First-principles data

## CdTe [P6₃/mmc]
PBE+D3(BJ) results
mean atomic volume: 27.4 Å3/atom
lab value: CdTe (F-43m): volume 34.01 Å³/atom (diffraction)

## CoCuSn₂ [P-3m1]
DFT (PBE) results
mean atomic volume: 18.6 Å3/atom

## IrMoO₅ [Amm2], +3.6% equibiaxial strain in (001)
MACE-MPA-0 (machine-learned potential) results
mean atomic volume: 14.4 Å3/atom

## HfSn3S8 [P-4m2]
DFT (PBE) results
mean atomic volume: 23.4 Å3/atom

## GeN₂Zn [Ima2], under 20 GPa
DFT (PBEsol) results
mean atomic volume: 9.8 Å3/atom
lab value: GeN2Zn (Pna21) at ambient pressure: volume 11.40 Å³/atom (diffraction)

## Ag₂NbO₆Ta [R3], under 6 GPa
DFT (PBE) results
mean atomic volume: 12.1 Å3/atom

## BaCoOS [Cmcm], +2% equibiaxial strain in (100)
DFT (PBE) results
mean atomic volume: 19.9 Å3/atom

## BiCsF₄ [R-3m]
DFT (LDA) results
mean atomic volume: 18.6 Å3/atom

## Al₄CuRu [P4/nmm], -2% equibiaxial strain in (001)
DFT (r2SCAN) results
mean atomic volume: 16.0 Å3/atom

## Co₂Fe₂Pd [I4mm], +2.25% equibiaxial strain in (100)
DFT (LDA) results
mean atomic volume: 11.6 Å3/atom

## TaNb2PO10 [P-4]
DFT (PBEsol) results
mean atomic volume: 12.6 Å3/atom

## BaGa₂H₂ [P-3m1]
PET-MAD-S 1.6 (machine-learned potential) results
mean atomic volume: 17.5 Å3/atom
lab value: volume 17.40 Å³/atom (diffraction)

## LaO₆Sr₂Zr [Fm-3m]
DFT (r2SCAN) results
mean atomic volume: 16.5 Å3/atom

## Lu₂O₇Si₂ [Fd-3m], under uniaxial strain of +0.5% in the [110] direction
DFT (PBEsol) results
mean atomic volume: 9.8 Å3/atom
lab value: unstrained Lu2O7Si2 (C2/m): volume 12.51 Å³/atom (293 K, diffraction)

## Fe [Im-3m], body-centred cubic before optimization
MEAM (force field) results
mean atomic volume: 11.7 Å3/atom
lab value: volume 11.84 Å³/atom (diffraction)

## BiCuO₄Sm [I4mm], under uniaxial strain of +1.6% in the [100] direction
DFT (PBE) results
mean atomic volume: 14.0 Å3/atom

## Hf3ZrO8 [Pmm2], -0.8% biaxial strain in the (001) plane
PET-OMat-S (machine-learned potential) results
mean atomic volume: 11.2 Å3/atom

## ScSb [Fm-3m], at 16 GPa
DFT (PBEsol) results
mean atomic volume: 20.8 Å3/atom

## FePS3 [C2/m], +2.4% biaxial strain in the (001) plane
rev-vdW-DF2 results
remark: not the ground state
mean atomic volume: 19.5 Å3/atom
lab value: unstrained FePS3 (C2/m): volume 19.73 Å³/atom (diffraction)

## GeS₄Sn [P-3m1]
vdW-DF-cx results
mean atomic volume: 21.0 Å3/atom

## 2H-CSi [P6₃mc]
PET-MAD-S 1.6 (machine-learned potential) results
mean atomic volume: 10.4 Å3/atom
lab value: volume 10.34 Å³/atom (diffraction)

## Li2AuSb [F-43m]
LAK results
mean atomic volume: 18.4 Å3/atom
lab value: volume 16.71 Å³/atom (diffraction)

## Ge₃Si₇Sn₄ [R3m], under 4.5 GPa
MACE-MPA-0 (machine-learned potential) results
mean atomic volume: 23.4 Å3/atom

## GeScSiV [Pmc2₁], -0.8% equibiaxial strain in (100)
DFT (PBEsol) results
mean atomic volume: 15.5 Å3/atom

## AuCuSn₈ [C222], under uniaxial strain of +2% in the [100] direction
MACE-MPA-0 (machine-learned potential) results
mean atomic volume: 25.6 Å3/atom

## Li₂O₄PbTi [I-4m2], under 2 GPa
PET-OMat-S+D3(BJ) (machine-learned potential) results
mean atomic volume: 12.2 Å3/atom

## Ge₂O₆Sn [C222], under 2.5 GPa
DFT (LDA) results
mean atomic volume: 17.3 Å3/atom

## C₅NbTa₄ [I4/mmm]
PET-OMAD-S (machine-learned potential) results
mean atomic volume: 11.0 Å3/atom

## alpha-O₅V₂
DFT (PBE) results
mean atomic volume: 13.3 Å3/atom
lab value: volume 12.80 Å³/atom (292 K, diffraction)

## infinite-layer FeO₂Sr, non-spin-polarized
PBE+U results
remark: doubtful: the cell isn't fully relaxed
mean atomic volume: 13.3 Å3/atom
lab value: FeO2Sr (P4/mmm): volume 13.84 Å³/atom (diffraction)

## B27 SiTi
DFT (PBEsol) results
mean atomic volume: 14.5 Å3/atom

## Be₃Se₄Zn [R3m]
MACE-MPA-0+D3(BJ) (machine-learned potential) results
mean atomic volume: 18.4 Å3/atom